First-principles data

## RhSeF (P3m1)
r²SCAN+rVV10 and r²SCAN results
elastic stiffness C11: 169 GPa
elastic stiffness C12: 56.8 GPa
elastic stiffness C13: 33.1 GPa
elastic stiffness C33: 50.5 GPa
elastic stiffness C44: 22.6 GPa
elastic stiffness C14: -14.6 GPa

## Sr2CoSi2O7 (P-42_1m)
r²SCAN+U results
isochoric specific heat capacity (298 K): 0.530 J g⁻¹ K⁻¹

## Li2O2 (C2/m)
r2SCAN results
remark: without LO-TO splitting
highest optical phonon frequency at Γ: 879 cm^-1
measured: Li2O2 (P63/mmc): highest zone-centre phonon = 788 cm⁻¹ (powder, Raman)

## ordered Mg0.5Zn0.5Se (R3m), electrons
HSE06 + spin-orbit coupling results
(S²σ/τ)_max at T = 300 K: 1.7 ×10¹⁰ W/(m K² s)
(S²σ/τ)_max at T = 600 K: 4.5 ×10¹⁰ W/(m K² s)
(S²σ/τ)_max at T = 900 K: 8.1 ×10¹⁰ W/(m K² s)

## BaLa2In2S7 (Pbam), electrons
r²SCAN + spin-orbit coupling results
thermopower at 600 K for a doping level of 1e+18 cm⁻³: -426 μV/K
thermopower at 600 K for a doping level of 1e+19 cm⁻³: -236 μV/K
thermopower at 600 K for a doping level of 1e+20 cm⁻³: -105 μV/K

## δ-Y2S3 (P21/m), holes
HSE06 + spin-orbit coupling results
thermopower at 900 K for a doping level of 1e+18 cm⁻³: 638 μV/K
thermopower at 900 K for a doping level of 1e+19 cm⁻³: 440 μV/K
thermopower at 900 K for a doping level of 1e+20 cm⁻³: 248 μV/K
thermopower at 900 K for a doping level of 1e+21 cm⁻³: 95 μV/K

## Ca5As4 (Cmce)
r²SCAN+rVV10 results
Ca phonon band center: 171 cm^-1
As phonon band center: 134 cm^-1

## InAlSnF6 (Cm), electrons
HSE06 + spin-orbit coupling results
(S²σ/τ)_max at T = 300 K subject to abs(S) ≥ 100 μV/K: 6.4 ×10¹⁰ W/(m K² s)

## CaScAlSiO6 (C2), at 300 K
r2SCAN results
phonon frequency below which 50% of the heat is carried for a grain size of 100 nm: 107 cm^-1
phonon frequency below which 90% of the heat is carried for a grain size of 100 nm: 277 cm^-1

## Ba2In2O5 (I-42m)
r2SCAN results
remark: without LO-TO splitting
highest optical phonon frequency at Γ: 697 cm^-1

## La5Y3O12 (I2_12_12_1)
r2SCAN results
highest lattice vibrational frequency: 568 cm^-1
highest longitudinal-optic mode frequency at the Brillouin zone centre: 568 cm^-1
centroid of the phonon DOS: 276 cm^-1
Debye temperature θD from the average phonon frequency: 529 K
width of the largest phonon bandgap: 54 cm^-1
zero-point energy correction: 51.3 meV per atom

## CoAl3O6 (R3)
r²SCAN+U results
elastic stiffness C11: 488 GPa
elastic stiffness C12: 159 GPa
elastic stiffness C13: 143 GPa
elastic stiffness C33: 474 GPa
elastic stiffness C44: 165 GPa
elastic stiffness C14: 8.1 GPa

## AgSc5S8 (F-43m)
r2SCAN results
remark: signs depend on the cell's orientation
nonlinear optical coefficient d14: 15.1 pm/V

## CdZnSi2P4 (I-4)
r2SCAN results
percent expansion of the a axis for 1% volume expansion: 0.34
relative change in cell parameter c (%) for a relative volume change of 1%: 0.32

## Ba2(CO3)F2 (Pbcn), at 300 K
r2SCAN results
lattice contribution to the thermal conductivity along a within one grain of size 100 nm: 1.0 W/(m K)
grain-interior phonon thermal conductivity parallel to b at 100 nm grain size: 1.3 W/(m K)
κL along c in a single 100 nm grain: 1.1 W/(m K)

## Mg2B24C (P-4n2)
r2SCAN results
elastic stiffness C11: 523 GPa
elastic stiffness C12: 77.5 GPa
elastic stiffness C13: 56.8 GPa
elastic stiffness C33: 512 GPa
elastic stiffness C44: 200 GPa
elastic stiffness C66: 186 GPa

## La2ZnTi2O8 (P-4m2)
r2SCAN results
remark: without LO-TO splitting
highest optical phonon frequency at Γ: 846 cm^-1

## Eu3As2S8 (R-3c), T/K = 300
r²SCAN+rVV10 results
median group speed of heat-carrying modes in the direction of poorest heat conduction: 0.94 km/s
median heat-carrier lifetime in the least thermally conductive direction: 1.6 ps

## BaSr5S6 (C2/m), T/K = 300
r²SCAN+rVV10 results
cubic force at classical thermal amplitudes (% of harmonic): 18
percent 4-phonon contribution to τ⁻¹ of heat-carrying phonons: 6

## C6H8MnO4S2 (P2_12_12)
r²SCAN+rVV10 and HSE06 results
static k value: 4

## HoAgTe2 (P-42_1m)
HSE06 results
electronic dielectric constant: 9.26
refractive index n: 3.04
birefringence: 0.129
sub-gap reflectivity R: 0.255
αe: 20.2 Å³ per formula unit

## BaGaNbO5 (C2/c), holes
HSE06 + spin-orbit coupling results
(S²σ/τ)_max at T = 300 K: 12 ×10¹⁰ W/(m K² s)
(S²σ/τ)_max at T = 600 K: 19 ×10¹⁰ W/(m K² s)
(S²σ/τ)_max at T = 900 K: 23 ×10¹⁰ W/(m K² s)

## orthorhombic Sb2S3, T/K = 300
r²SCAN+rVV10 results
median group velocity of heat-carrying phonons along the direction of highest thermal conductivity: 1.7 km/s
median heat-carrier lifetime in the most thermally conductive direction: 5.4 ps

## BaGe(BO3)2 (R-3), at 600 K
r2SCAN results
median group speed of heat-carrying modes in the direction of poorest heat conduction: 2.0 km/s
median heat-carrier lifetime in the least thermally conductive direction: 7.9 ps

## CaZn2WN4 (Pmn2_1)
r2SCAN results
remark: without LO-TO splitting
highest optical phonon frequency at Γ: 911 cm^-1

## PbSe (P63mc), holes
r²SCAN + spin-orbit coupling results
remark: The undoped crystal's own electrons and holes change the coefficient by 10 μV/K or more up to 10¹⁸ per cm³ at 300 K, up to 10¹⁹ at 600 K and up to 10²⁰ at 900 K, and the second set's often at heavier doping and lower temperature too. Those values, of which some even have their sign reversed, hang on the gap, and on giving electrons and holes the same relaxation time. r2SCAN usually makes a gap too narrow. HSE06 gives these bands a gap of 0.11 eV
thermopower at 600 K for a doping level of 1e+18 cm⁻³: -21 μV/K
thermopower at 600 K for a doping level of 1e+19 cm⁻³: 53 μV/K
thermopower at 600 K for a doping level of 1e+20 cm⁻³: 124 μV/K

## Tl2PbHfS4 (C2/c)
r²SCAN+rVV10 results
Tl phonon band center: 45 cm^-1
Pb phonon band center: 63 cm^-1
Hf phonon band center: 105 cm^-1
S phonon band center: 212 cm^-1

## ordered Sr0.5Ca1.5Sn (Pmc2_1)
r²SCAN + spin-orbit coupling results
remark: The undoped crystal's own electrons and holes change the coefficient by 10 μV/K or more up to 10¹⁸ per cm³ at 600 K and up to 10¹⁹ at 900 K, and the second set's often at heavier doping and lower temperature too. Those values, of which some even have their sign reversed, hang on the gap, and on giving electrons and holes the same relaxation time. r2SCAN usually makes a gap too narrow. HSE06 gives these bands a gap of 0.57 eV
a-axis electrical conductivity per relaxation time σ/τ of the undoped material at 300 K: 0.00023 ×10¹⁸ per Ω m s
a-axis electrical conductivity per relaxation time σ/τ of the undoped material at 600 K: 0.062 ×10¹⁸ per Ω m s
a-axis electrical conductivity per relaxation time σ/τ of the undoped material at 900 K: 0.51 ×10¹⁸ per Ω m s
b-axis electrical conductivity per relaxation time σ/τ of the undoped material at 300 K: 5.6e-05 ×10¹⁸ per Ω m s
b-axis electrical conductivity per relaxation time σ/τ of the undoped material at 600 K: 0.020 ×10¹⁸ per Ω m s
b-axis electrical conductivity per relaxation time σ/τ of the undoped material at 900 K: 0.19 ×10¹⁸ per Ω m s

## Pb3TiO6 (Cmc2_1)
r²SCAN + spin-orbit coupling results
remark: The undoped crystal's own electrons and holes change the coefficient by 10 μV/K or more up to 10¹⁸ per cm³ at 900 K, and the second set's often at heavier doping and lower temperature too. Those values hang on the gap, and on giving electrons and holes the same relaxation time. r2SCAN usually makes a gap too narrow. HSE06 gives these bands a gap of 1.93 eV
intrinsic Seebeck coefficient at 900 K with DOS scattering: -631 μV/K

## Ba3PtAl10O20 (C2/m), electrons
r²SCAN + spin-orbit coupling results
remark: The electrons are so heavy that they may hop rather than move in bands, which the calculation assumes
thermopower at 300 K for a doping level of 1e+18 cm⁻³: -736 μV/K
thermopower at 300 K for a doping level of 1e+19 cm⁻³: -537 μV/K
thermopower at 300 K for a doping level of 1e+20 cm⁻³: -337 μV/K
thermopower at 300 K for a doping level of 1e+21 cm⁻³: -121 μV/K

## Er2ZnS4 (Pnma)
r2SCAN results
max. polar LO freq.: 370 cm^-1

## Ag3NSeO3 (R3c), holes
r²SCAN + spin-orbit coupling results
remark: The undoped crystal's own electrons and holes change the coefficient by 10 μV/K or more up to 10¹⁹ per cm³ at 900 K, and the second set's often at heavier doping and lower temperature too. Those values, of which some even have their sign reversed, hang on the gap, and on giving electrons and holes the same relaxation time. r2SCAN usually makes a gap too narrow. HSE06 gives these bands a gap of 1.84 eV
thermopower at 900 K for a doping level of 1e+18 cm⁻³: -245 μV/K
thermopower at 900 K for a doping level of 1e+19 cm⁻³: 536 μV/K
thermopower at 900 K for a doping level of 1e+20 cm⁻³: 417 μV/K
thermopower at 900 K for a doping level of 1e+21 cm⁻³: 219 μV/K